DFT results

## hexagonal Zr₁₈Ti₅Mo₃Co₂ [P-6m2]
r²SCAN results
formation energy: -0.03 eV per atom

## orthorhombic ScNiAg₃Bi₃ [Pmm2]
r2SCAN+rVV10 results
formation energy: -0.23 eV per atom

## Y2CoSe2F4 [P3m1]
r2SCAN+rVV10 results
formation energy: -3.13 eV per atom

## monoclinic In₂₀As₉N₁₁ [P2₁], no spin
r2SCAN+rVV10 results
formation energy: -0.18 eV per atom

## trigonal La₅Th₈PuAm [P3m1]
r²SCAN results
formation energy: 0.01 eV per atom

## rhombohedral Bi₂IrTe₅ [R-3m]
r2SCAN+rVV10 results
formation energy: -0.23 eV per atom

## monoclinic Hg₂GeBi₄ [Pm]
r2SCAN+rVV10 results
formation energy: 0.04 eV per atom

## IrGe [P63/mmc]
r²SCAN results
formation energy: -0.28 eV per atom
measured: IrGe (Pnma): formation enthalpy -66.21 kJ/mol, or -0.3431 eV/atom (direct synthesis calorimetry)

## tetragonal Ti₄MnInGa₂ [P4/mmm]
r²SCAN results
formation energy: -0.34 eV per atom

## PtVO2 [Cmc21]
r2SCAN+U results
formation energy: -1.77 eV per atom

## rhombohedral Ru₄C [R-3m]
r²SCAN results
formation energy: 0.28 eV per atom

## trigonal Mo₂Sb₃P₂ [P3m1]
r2SCAN+rVV10 results
formation energy: -0.27 eV per atom

## orthorhombic NbGa₃B₂ [Amm2]
r²SCAN results
formation energy: -0.31 eV per atom

## ZrGeO4 [I41/a]
HSE06 results
formation energy: -2.66 eV per atom

## monoclinic Tl₂Nb₃Br₉ [C2/m]
HSEsol results
formation energy: -1.05 eV per atom

## ScZr2Be3Si3 [P-62m]
r²SCAN results
formation energy: -0.73 eV per atom

## Co4VO6(PO4) [C2]
r2SCAN+U results
formation energy: -1.76 eV per atom

## orthorhombic Fe₂Ga₂Ge₃ [Pnma]
r²SCAN results
formation energy: 0.03 eV per atom

## monoclinic ScMg₃TiSb₄ [Pm]
r2SCAN+rVV10 results
formation energy: -0.54 eV per atom

## Li9Fe10Se12S8 [I-4]
r2SCAN+rVV10 results
formation energy: -0.77 eV per atom

## tetragonal Fe₄CoBe₂₀Al₅ [I-4]
r²SCAN results
formation energy: -0.22 eV per atom

## cubic Pd₄H₃ [Pm-3m]
r²SCAN results
formation energy: -0.06 eV per atom

## Fe5Si2S [R-3m]
r²SCAN results
formation energy: -0.19 eV per atom

## AlVO4 [P2/c]
r²SCAN results
formation energy: -2.79 eV per atom